Simulation summary

Measurements on bulk N2 O1 Ta1 Y1 (alloy, Pnma) find a band gap of 2.1 eV (diffuse reflectance). Calculations on a (0 1 0)-oriented surface of N2 O1 Ta1 Y1 [Pmc2_1] (6.1 Å film) with hybrid DFT (HSE06) yield a computed energy gap of 2.5 eV.
With PBEsol+DMFT, we obtain for a (100) slab of B1 W1 (about 10 Å thick, with Mo for the outermost W) a computed energy gap of 0.0 eV.
With v2-sregTM, we obtain for a (10-10)-oriented surface of Ca1 Sn1 Zn1 [P6_3mc] (16.0 Å film) a computed energy gap of 0.0 eV.
With r²SCAN+SOC, we obtain for a (10-10)-oriented surface of Al1 Cu1 Lu1 [P-62m] (12.1 Å film) a computed energy gap of 0.0 eV.